DFT results

| crystal | space group | case | method | result | lab value |
|---|---|---|---|---|---|
| ordered Mg₀.₈Zn₀.₂O | I4/m | temperature: 300 | Boltzmann equation in r2SCAN+rVV10 | mean lattice thermal conductivity at 300 K by the Boltzmann equation in r2SCAN 19.96 W/(m K); lattice thermal conductivity in r2SCAN with dispersion forces at 300 K in the worst direction 19.78 W/(m K); ratio of the best direction's lattice thermal conductivity to the worst's at 300 K by the Boltzmann equation in r2SCAN 1.03; mean width of the phonons, as a share of their frequency, at 300 K by the Boltzmann equation in r2SCAN 1.28 %; share of the lattice thermal conductivity that is tunnelling between modes at 300 K by the Boltzmann equation in r2SCAN 3.74 % | - |
| CaAgAs₂ | Pnma | - | isotropic Eliashberg theory in r2SCAN | superconducting temperature by isotropic Eliashberg theory 1.9 K | - |
| Al₂(CN₂)₃ | R-3c | - | r2SCAN | lattice thermal conductivity in its best direction at 300 K by the Boltzmann equation in r2SCAN 18.84 W/(m K) | - |
| Fe₈Zn | I4/mmm | (210)-oriented surface | r2SCAN | surface energy 2.4 J/m2 | - |
| ZrSnSe₄ | Imm2 | - | r2SCAN+rVV10 | volume 26 Å³/atom | - |
| defect chalcopyrite ZnGa2S4 | I-4 | - | an optimally tuned hybrid (PBE-based) | tuned share of exact exchange at short range 29.2 %; spread of the Wannier function that it's tuned on 2.03 Å² | - |
| TmPt7Sb2 | I4/mmm | - | r2SCAN with the coupling to phonons | Sommerfeld coefficient γ in r2SCAN 7.52 mJ/(mol K²) | - |
| SrCa₂CdO₄ | Cmmm | - | r2SCAN | formation energy -2.6 eV/atom | - |
| Ca2La2MgTi3O12 | P1 | - | r2SCAN | density 5.08 g/cm³; energy above competing phases 14 meV/atom; cohesive energy 6.59 eV/atom | - |
| lithium cyanide | Pnma | - | Boltzmann equation in the hybrid HSE06 | mean width of the phonons, as a share of their frequency, at 300 K by the Boltzmann equation in HSE06 63.82 % | - |
| MgHg₂CdTe₄ | I-42m | - | r2SCAN | lattice thermal conductivity in its best direction at 300 K by the Boltzmann equation in r2SCAN 0.89 W/(m K) | - |
| α-WB | I41/amd | - | Eliashberg theory (on r2SCAN's linear response, with PBEsol's spin-orbit correction) | coherence length without defects in r2SCAN, with any correction for spin-orbit coupling 477 nm; product of λ and the phonons' mean square energy in r2SCAN, with any correction for spin-orbit coupling 656 meV²; logarithmic mean energy of the phonons that couple 24.6 meV | - |
| Ca₆Al₂O | C2/m | - | r2SCAN | free path beyond which half of the heat is carried at 300 K by the Boltzmann equation in r2SCAN 6.4 nm; share of the heat-carrying phonons' scattering that is by four-phonon collisions at 300 K by the Boltzmann equation in r2SCAN 14.2 % | - |
| Fe₃B₂ | Cmmm | - | phonons alone in PBEsol, with the spins held in order, at 300 K | phonon-limited mean free path of electrons at 300 K 7.6 nm; phonon-limited resistivity at 300 K 17.08 μΩ cm | - |
| Tb₂PtAl₆Si₄ | R-3m | - | r2SCAN | shear modulus 55 GPa; Young's modulus 137 GPa | - |
| Zr₄Os₂N | Fd-3m | - | r2SCAN | width of the hyperbolic range of photon energy 0.00 eV; chroma C* 5; lightness L* 80; redness a* -2; yellowness b* 4; least plasma energy over polarisations 1.64 eV | - |
| ordered GaSb₀.₅P₀.₅ | I-42d | - | strained cells' levels (r2SCAN, without spin-orbit coupling) | electrons' deformation potential 5.0 eV | - |
| K2HgGeTe4 | I-42m | - | HSE06 | calculated least direct gap 1.31 eV; calculated band gap with spin-orbit coupling 0.92 eV; density 5.19 g/cm³; energy above competing phases 0 meV/atom | - |
| Ba4Sr8Ca | R-3m | - | LDA | volume 49 Å³/atom | - |
| Zn₃MnS₄ | I-42m | - | HSE06 | calculated least direct gap 3.28 eV | - |
| Bi₂Ge₂S₅ | P-3m1 | - | HSE06 | calculated least direct gap 1.00 eV | - |
| barium pyrovanadate | P-1 | - | r2SCAN+U | free path beyond which half of the heat is carried at 300 K by the Boltzmann equation in r2SCAN+U 11.7 nm; share of the heat-carrying phonons' scattering that is by four-phonon collisions at 300 K by the Boltzmann equation in r2SCAN+U 13.5 % | - |
| tetragonal BaNi₂As₂ | - | - | r2SCAN+rVV10, from the optical spectrum | plasma energy of the free electrons 4.58 eV | plasma energy = 4.67 eV (single crystal, in the basal plane, 300 K, reflectance) |
| Sc₃BO₆ | Pnma | (110)-oriented surface | r2SCAN | surface energy 1.4 J/m2 | - |
| sulphur | R-3 | (41-50)-oriented surface | r2SCAN+rVV10 | surface energy 0.2 J/m2 | - |
| Hf₃Ir | I-42m | without spin polarization | r2SCAN+rVV10 | formation energy -0.6 eV/atom | - |
| ordered Mg₀.₇₅Zn₀.₂₅S | Pmn2₁ | (100)-oriented surface | r2SCAN | surface energy 0.6 J/m2 | - |
| YMgAu | P-62m | - | r2SCAN | formation energy -0.7 eV/atom | - |
| CaCr₄C₄ | I4/m | - | r2SCAN | bulk modulus 188 GPa | - |
| InGeSe | R-3m | - | Boltzmann equation in r2SCAN+rVV10 | share of the lattice thermal conductivity that is tunnelling between modes at 300 K by the Boltzmann equation in r2SCAN 0.36 %; mean width of the phonons, as a share of their frequency, at 300 K by the Boltzmann equation in r2SCAN 0.59 % | - |
| CdIn2GeP4 | I-42m | - | HSE06 | least vertical distance from the electrons' band to the next, near its edge, in HSE06, up to 5 eV 0.56 eV | - |
| orthorhombic Sr2Si | Pnma | start: r²SCAN | G0W0 from r2SCAN | least direct gap by G0W0 from r2SCAN 0.93 eV; excess of the least direct gap over the band gap by G0W0 from r2SCAN 0.00 eV | - |